When trigonal Bi$_2$Sb$_4$Te$_5$Se (space group P3m1, no. 156) is calculated with PBE+D3(BJ), the volume is 31.2 Å³/atom.
We ran r2SCAN on Hf3ZrMo2N6 (space group R3) and found that its volume is 11.4 Å³/atom.
When monoclinic Ti$_2$GeSi$_3$ (space group C2, no. 5) is calculated with PBE, the volume is 14.7 Å³/atom.
When alpha-germanium telluride (space group R3m, no. 160) is calculated with PBEsol, the volume is 26.2 Å³/atom. When GeTe (Fm-3m) is measured, the volume is 27.16 Å³/atom (diffraction).
When monoclinic Cs$_2$AlGaS$_4$ (space group C2, no. 5) is calculated with PBEsol, the volume is 30.2 Å³/atom.
We ran PBE+D4 on cubic potassium thioantimonate (space group I$\bar{4}$3m, no. 217) and found that its volume is 28.7 Å³/atom. As measured, K3SbS4 (Cmc21) has a volume of 29.12 Å³/atom (diffraction).
When B2 rhodium aluminide is calculated with revTPSS, the volume is 13.2 Å³/atom.
When monoclinic NbS$_2$Cl$_2$ (space group C2/m, no. 12) is calculated with PBE+D3(BJ), the volume is 21.0 Å³/atom. Measurements on it find a volume of 21.90 Å³/atom (diffraction).
When monoclinic YCI (space group C2/m, no. 12) is calculated with r²SCAN+rVV10, the volume is 24.6 Å³/atom. Experimentally, it has a volume of 24.03 Å³/atom (diffraction).
We ran Tersoff (force field) on monoclinic SiC$_3$ (space group Cm, no. 8) and found that its volume is 8.9 Å³/atom.
We ran PBE on monoclinic SnGeC$_2$ (space group P2$_1$/m, no. 11) and found that its volume is 14.7 Å³/atom.
We ran PET-OMat-S+D3(BJ) (machine-learned potential) on trigonal GaAl$_2$AsSb$_2$ (space group P3m1, no. 156) and found that its volume is 26.8 Å³/atom.
When hexagonal strontium manganite (space group P6$_3$/mmc, no. 194) is calculated with LDA+U (remark: not the ground state), the volume is 11.9 Å³/atom.
When TaSi2C2Sn (space group P3m1) is calculated with r2SCAN, the volume is 14.3 Å³/atom.
When YSc3Pt4Bi4 (space group P-43m) is calculated with PET-OMat-S (machine-learned potential), the volume is 23.8 Å³/atom.
We ran MACE-MPA-0+D3(BJ) (machine-learned potential) on trigonal In$_3$Ga$_9$Te$_2$SeS$_9$ (space group P31m, no. 157) and found that its volume is 24.9 Å³/atom.